Calculated properties

AuCs<sub>2</sub>I [R-3m, no. 166] by WC -> computed E<sub>g</sub> 3.09 eV
PdFrH [Cmcm, no. 63] by optB88-vdW (remark: doubtful) -> hole effective mass (harmonic mean over directions) 1.521 m₀
AuRhCa<sub>2</sub>N [P4/mmm, no. 123] by GGA-PBEsol (remark: without LO-TO splitting) -> highest-frequency Γ mode without LO–TO splitting 827 cm⁻¹
ordered BiSbSe<sub>0.5</sub>S<sub>0.5</sub>Te<sub>2</sub> [P2/m, no. 10] by HSE06+D3(BJ) -> computed E<sub>g</sub> 0.53 eV
Sn<sub>8</sub>Mg [I4/mmm, no. 139] by HSE12s -> cell volume per atom 26.3 Å³/atom
AlCa<sub>3</sub>O [Pm-3m, no. 221], [110] axis strained uniaxially by -1% by LDA -> lowest Γ-point phonon frequency excluding acoustic modes (imaginary reported as negative) 145.5 cm⁻¹
ordered Hg<sub>0.2</sub>Cd<sub>0.8</sub>S<sub>0.2</sub>Se<sub>0.8</sub> [Imm2, no. 44] by GGA-PBEsol -> cell volume per atom 27.5 Å³/atom
TaLi<sub>3</sub>O<sub>4</sub> [C2/m, no. 12], (001) biaxial strain, ε = -2% by MACE-MPA-0 (machine-learned potential) -> cell volume per atom 9.4 Å³/atom; vs experiment: unstrained TaLi3O4 (C2/c): volume 9.43 Å³/atom (293 K, diffraction)
Cd<sub>3</sub>As<sub>2</sub>O<sub>8</sub> [P-1, no. 2] by HSE (remark: without LO-TO splitting) -> highest-frequency Γ mode without LO–TO splitting 857 cm⁻¹
InGa2P2Sb [Imm2], -2.25% uniaxial strain along [010] by HSE -> computed E<sub>g</sub>^dir 0.914 eV, strain energy E<sub>s</sub> 4.356 meV per atom, σ<sub>uniaxial</sub> (tensile > 0) -2.533 GPa
TiMo4 [R-3m] by WC -> N(E) within ~0.2 eV of E<sub>F</sub> 0.542 states/eV per atom
SrSnS2 [Cm] by mBJ -> computed E<sub>g</sub>^dir 0.949 eV
ordered GaP<sub>0.8</sub>As<sub>0.2</sub> [I-4m2, no. 119] by LDA (remark: without LO-TO splitting) -> highest-frequency Γ mode without LO–TO splitting 388 cm⁻¹
TiCdSeO<sub>6</sub> [P312, no. 149] by HSE -> ΔE<sub>f</sub> -1.56 eV atom⁻¹
AlAgTi [P6<sub>3</sub>/mmc, no. 194] by TPSS -> N(E) within ~0.2 eV of E<sub>F</sub> 0.944 states/eV per atom
ScAgO2 [P63/mmc], at 16 GPa by HSE -> computed E<sub>g</sub>^dir 4.038 eV